Within Eliashberg theory (on r2SCAN's linear response, with PBEsol's spin-orbit correction), HfNb$_4$Mo (P$\bar{3}$m1, #164) (spin-orbit: if heavy) is found to have an isotropic Eliashberg T$_c$ of 13.5 K, an anisotropic Eliashberg T$_c$ (r2SCAN, with any spin-orbit correction) of 13.9 K, an electron-phonon coupling strength of 1.28, a logarithmic average phonon frequency ω$_{log}$ in r2SCAN, including any spin-orbit correction of 12.8 meV, a γ (r2SCAN, with SOC correction if any) of 41.89 mJ/(mol K²) and a London magnetic penetration depth of the defect-free crystal (r2SCAN plus any SOC correction) of 49 nm.
Within isotropic Eliashberg theory in r2SCAN, Y$_2$CuSi$_3$ (P$\bar{6}$m2, #187) (spin-orbit: if heavy) is found to have an isotropic Eliashberg T$_c$ of 0.6 K.
Within isotropic Eliashberg theory in r2SCAN, Mo4TcSiB2 (Fmm2) is found to have an isotropic Eliashberg T$_c$ of 12.3 K.
Within isotropic Eliashberg theory in r2SCAN, Mg$_3$B$_5$C (P$\bar{6}$2m, #189) is found to have an isotropic Eliashberg T$_c$ of 1.6 K.
Within isotropic Eliashberg theory in r2SCAN, V$_6$CoGa (Pm$\bar{3}$, #200) (spin-orbit: if heavy) is found to have an isotropic Eliashberg T$_c$ of 20.6 K.
Fr$_2$Rb$_2$Se (R$\bar{3}$m, #166) was studied in isotropic Eliashberg theory in PBEsol, where its isotropic Eliashberg T$_c$ equals 0.0 K.
VMo7 (P4/mmm) was studied in isotropic Eliashberg theory in r2SCAN, where its isotropic Eliashberg T$_c$ equals 0.0 K.
ScW$_2$C$_3$ (R$\bar{3}$m, #166) was studied in isotropic Eliashberg theory in r2SCAN, where its isotropic Eliashberg T$_c$ equals 14.8 K.
Within Eliashberg theory (on r2SCAN's linear response, with PBEsol's spin-orbit correction), InSnTe$_2$ (R$\bar{3}$m, #166) (spin-orbit: if heavy) is found to have an isotropic Eliashberg T$_c$ of 5.2 K, an anisotropic Eliashberg T$_c$ (r2SCAN, with any spin-orbit correction) of 5.2 K, an electron-phonon coupling strength of 1.01, a logarithmic average phonon frequency ω$_{log}$ in r2SCAN, including any spin-orbit correction of 7.4 meV, a γ (r2SCAN, with SOC correction if any) of 7.90 mJ/(mol K²) and a London magnetic penetration depth of the defect-free crystal (r2SCAN plus any SOC correction) of 61 nm. When Sn0.5In0.5Te (alloy, Fm-3m) is measured, the electron–phonon coupling constant is 0.7542 (doped, by McMillan's formula, McMillan formula from Tc and calorimetric Debye temperature).
Within isotropic Eliashberg theory in r2SCAN, V$_3$BC$_2$ (Cmcm, #63) (spin-orbit: if heavy) is found to have an isotropic Eliashberg T$_c$ of 2.1 K.
MgAl$_3$ (P4/mmm, #123) (spin-orbit: if heavy) was studied in isotropic Eliashberg theory in r2SCAN, where its isotropic Eliashberg T$_c$ equals 0.6 K.
ScC (C2/c, #15) was studied in isotropic Eliashberg theory in PBEsol, where its isotropic Eliashberg T$_c$ equals 4.0 K.